| Crystal | Symmetry | Case | measured | Functional | Remark | Result |
|---|---|---|---|---|---|---|
| HfTiMnCo | P4mm | - | - | PET-OMat-S (machine-learned potential) | - | Hill-averaged shear modulus G_H 66.22 GPa; polycrystalline Young's modulus (Hill) 175.3 GPa; elastic constant C11 282.7 GPa; elastic constant C12 114.5 GPa; elastic constant C13 100.8 GPa; elastic constant C33 290.5 GPa |
| tetragonal VPtGa₂ | #123 | - | - | PET-OMat-S (machine-learned potential) | - | ΔH_f -0.32 eV atom⁻¹ |
| cubic Be₄Te₃O | #215 | - | - | PBEsol | - | V/N 17.3 Å³ per atom |
| AgCu2SbTe4 | I-42m | - | - | r²SCAN | - | lowest Γ-point phonon frequency excluding acoustic modes (imaginary reported as negative) 38.22 1/cm; isotropic average of the lattice thermal conductivity tensor at 300 K 2.778 W/(m·K); κ_lat ⊥ c at 300 K 2.994 W/(m·K); κ_ph ∥ c at 300 K 2.344 W/(m·K); average lattice thermal conductivity of the isotopically pure crystal at 300 K 2.794 W/(m·K) |
| monoclinic K₅AuIBr₃ | #8 | - | - | r²SCAN | - | mean high-frequency relative permittivity 2.752; static refractive index n(0) averaged over directions 1.659 |
| tetragonal K₂BeO₂ | #139 | - | - | PBEsol+D3(BJ) | - | ΔH_f -1.80 eV atom⁻¹ |
| rhombohedral ordered ZnIn₀.₅Al₁.₅O₄ | #166 | - | - | HSE06 | - | calculated energy gap 4.59 eV |
| trigonal Sc₂AgGa₃ | #156 | in the Sc₂CuGa₃ lattice | - | HISS | - | calculated energy gap 0.00 eV |
| L12-ordered Ni₃Co | - | - | - | HSE06 | doubtful: the cells may be in different spin or electronic states, so their differences needn't come from the stated change; without LO-TO splitting | top zone-centre optical mode 296 1/cm |
| MgAuIn | F-43m | - | - | RPA@r2SCAN | - | ΔH_f -0.38 eV atom⁻¹ |
| hexagonal LaPdSi | #194 | - | - | PBEsol | - | ΔH_f -0.92 eV atom⁻¹ |
| AgGaSe2 | P42/m | on the lattice of AuGaSe2 | unstrained AgGaSe2 (chalcopyrite, I-42d): band gap = 1.83 eV (300 K) | HSE06 | - | calculated energy gap 3.19 eV |
| tetragonal Li₂BeSnSe₄ | #82 | - | - | PBEsol | - | calculated min. direct gap 1.834 eV |
| cubic Fr₂AgInCl₆ | #225 | - | - | r2SCAN+D3(BJ) | - | mean high-frequency relative permittivity 3.494; static refractive index n(0) averaged over directions 1.869; optical birefringence (extraordinary minus ordinary) 0.000 |
| orthorhombic BaCu | #63 | - | - | PBEsol | - | V/N 31.2 Å³ per atom |
| hexagonal MnC₂ | #191 | in the MnB₂ lattice | - | PET-OMat-S (machine-learned potential) | - | Γ-point frequency of the computational cell's topmost phonon branch 402.6 1/cm |
| trigonal MgZn₂O₃ | #156 | external pressure of 15 GPa | - | PET-OMAD-S+D3(BJ) (machine-learned potential) | - | V/N 10.6 Å³ per atom |
| orthorhombic ordered Cd₀.₈Hg₀.₂S₀.₈Te₀.₂ | #44 | +1% equibiaxial strain in (001) | - | PET-OMat-S (machine-learned potential) | without LO-TO splitting | top zone-centre optical mode 253 1/cm |
| HfZr2Cu | P4/mmm | - | - | LDA | - | density of electronic states g(E) within roughly 0.2 eV on either side of the Fermi level 0.768 states/eV per atom; mean Fermi speed 3.039 10⁵ m/s |
| tetragonal MnGa₂S₄ (manganese thiogallate) | #82 | - | - | PBEsol | - | ΔH_f -0.66 eV atom⁻¹ |
| Bi4S4I3Cl | P3m1 | - | - | r2SCAN+D3(BJ) | - | Γ-point frequency of the computational cell's topmost phonon branch 247.8 1/cm; mixing enthalpy with respect to P3m1 BiSCl and P3m1 BiSI 3.288 meV per atom |
| cubic Ba₂YAsO₆ | #225 | in the Ba₂ScAsO₆ lattice | - | G0W0+BSE | - | refractive index at λ = 589 nm from the Bethe–Salpeter equation 2.045 |
| trigonal Zn₂SCl₂ | #164 | - | - | r2SCAN+D3(BJ) | - | lowest Γ-point phonon frequency excluding acoustic modes (imaginary reported as negative) 75.50 1/cm |
| greenockite (cadmium sulphide) | - | - | volume = 25.12 Å³/atom (diffraction) | Stillinger-Weber (force field) | - | V/N 24.8 Å³ per atom |
| rhombohedral CsCO₃ | #167 | - | - | HISS | - | V/N 23.7 Å³ per atom |
| Ge2As2Te5 | P-3m1 | -1.5% uniaxial strain along [11-20] | - | r2SCAN+rVV10 | - | ΔE vs. the undeformed cell 1.591 meV per atom; σ_uniaxial (tensile > 0) -1.242 GPa |
| monoclinic TlInSe₂O₆F₂ | #6 | - | - | r²SCAN | - | mean high-frequency relative permittivity 3.418; static refractive index n(0) averaged over directions 1.849 |
| tetragonal ordered AlP₀.₄As₀.₆ | #119 | +2% equibiaxial strain in (110) | - | GFN1-xTB (tight binding) | - | V/N 21.9 Å³ per atom |
| cubic AlAu₃ | #221 | - | - | HSE06 | - | calculated energy gap 0.00 eV |
| rhombohedral ordered Mg₀.₇₅Zn₀.₂₅S₀.₇₅Te₀.₂₅ | #160 | - | - | r2SCAN+rVV10 | - | calculated energy gap 2.27 eV |
| Ru2NiAl3 | P4/mmm | - | - | PBEsol | - | D_calc 7.418 g/cm^3; avg. NN distance r_NN 2.539 Å; cell parameter a 2.969 Å; lattice constant c 8.682 Å; average distance from the Ni site to its 8 nearest neighbors 2.534 Å |
| rhombohedral SrVF₆ | #166 | - | - | r2SCAN-L | - | ΔH_f -3.44 eV atom⁻¹ |